Calculated properties

r²SCAN gives ordered Ta<sub>0.5</sub>Nb<sub>0.5</sub>Pd<sub>2</sub> (space group Cmmm) an average volume per atom of 15.8 Å³/atom.

GGA-PBEsol predicts that Mg5Zr2Ta2 (space group Immm) has an average volume per atom of 20.9 Å³/atom.

GGA-PBEsol predicts that Ba<sub>3</sub>Si<sub>2</sub>GeO<sub>9</sub> (space group R-3m) has an average volume per atom of 12.0 Å³/atom.

PET-OMat-S (machine-learned potential) predicts that NbIr2 (space group I41/amd) has an average volume per atom of 15.6 Å³/atom.

r²SCAN gives Sc<sub>2</sub>Bi<sub>2</sub>TeSe (space group P4mm) an average volume per atom of 26.3 Å³/atom.

HSE gives Rb<sub>2</sub>NaCrF<sub>6</sub> (space group Fm-3m) an average volume per atom of 15.2 Å³/atom. When it is measured, the volume is 14.91 Å³/atom (diffraction).

SevenNet-l3i5 (machine-learned potential) gives Y6AsBi5 (space group C2/m) an average volume per atom of 30.7 Å³/atom.

HSE12+SOC gives SrCaPt<sub>6</sub>Ga<sub>4</sub> (space group P6/mmm) an average volume per atom of 18.0 Å³/atom.

r²SCAN predicts that Rh<sub>2</sub>InP (space group Pmmn) has an average volume per atom of 16.3 Å³/atom.

GGA-PBEsol predicts that CoRh<sub>2</sub>Se<sub>4</sub> (space group Fd-3m) has an average volume per atom of 18.0 Å³/atom.

MACE-MPA-0 (machine-learned potential) gives Ba<sub>4</sub>ZrTa<sub>3</sub>O<sub>12</sub> (space group R-3m) an average volume per atom of 15.4 Å³/atom.

r²SCAN predicts that ordered K<sub>0.5</sub>Na<sub>0.5</sub>C (space group Pnma) has an average volume per atom of 19.1 Å³/atom.

r2SCAN+SOC gives Nb<sub>3</sub>Cr (space group Fm-3m) an average volume per atom of 16.3 Å³/atom.

BEEF-vdW predicts that Zr<sub>8</sub>MoWGe<sub>6</sub> (space group I-42m) has an average volume per atom of 18.7 Å³/atom.

r²SCAN gives V3CrRu4 (space group Im-3m) (remark: doubtful) an average volume per atom of 13.5 Å³/atom.

r²SCAN gives Sr<sub>2</sub>AgSbO<sub>6</sub> (space group I4/m) an average volume per atom of 13.4 Å³/atom.